Formula & Space group & System & Theory & Remark & Result & measured \\
\hline
HfZrNbN$_3$ & No. 156 & on the lattice of HfTiNbN3 & r²SCAN & - & density of states within about 0.2 eV of the Fermi level 0.306 states/eV per atom & - \\
ordered Sn$_{0.4}$Si$_{0.2}$Ge$_{0.4}$ & No. 160 & - & TM & - & computed band gap 0.00 eV & - \\
Mn$_6$S$_4$SeTe & No. 8 & +1.5% uniaxial strain along [001] & PBEsol+DMFT & not the ground state & largest lasting moment of a d shell in the paramagnet 4.827 μB; largest instantaneous moment of a d shell 4.845 μB & - \\
Cu8SnGe & P422 & +0.5% uniaxial strain along [110] & r²SCAN & - & lattice constant a 4.891 Å; lattice constant c 5.885 Å; density 8.252 g/cm³; mean distance to the nearest neighbour 2.431 Å; shortest distance from Cu to its first shell of neighbours 2.387 Å; longest distance from Cu to its first shell of neighbours 2.761 Å & - \\
ThCr2Si2-type SmCo₂P₂ & - & +1.6% uniaxial strain along [001], other dimensions held & BEEF-vdW & - & computed band gap 0.00 eV & - \\
Ag$_9$Cu & No. 83 & +3% biaxial strain in the (100) plane & EAM (force field) & - & energy relative to the unstrained cell 7.868 meV/atom; mean in-plane stress, positive in tension 2.236 GPa & - \\
ZnIn$_4$P$_4$Se & No. 160 & +0.8% biaxial strain in the (0001) plane & HSE & - & computed smallest direct gap 1.372 eV; energy relative to the unstrained cell 1.240 meV/atom; mean in-plane stress, positive in tension 1.124 GPa & - \\
C$_{16}$H$_{11}$BrO & No. 14 & at 3 GPa & rev-vdW-DF2 & - & computed smallest direct gap 1.781 eV & - \\
LiKSO$_4$ & No. 82 & on the lattice of LiAgSO4 & HSE & - & computed band gap 7.74 eV & - \\
Sc2MnNi2 & Immm & - & r²SCAN & not the ground state & net magnetic moment 0.74 μB per atom & - \\
Mg$_3$La$_4$Sn & No. 166 & on the lattice of Mg3Y4Sn & GGA-PBEsol & - & density of states within about 0.2 eV of the Fermi level 0.809 states/eV per atom & - \\
C$_6$H$_4$ClNO$_2$ & No. 2 & at 4.5 GPa & HSE06+D3 & - & volume 9.2 Å³ per atom & C6H4ClNO2 (P-1) at ambient pressure: volume = 11.04 Å³/atom (90 K, diffraction) \\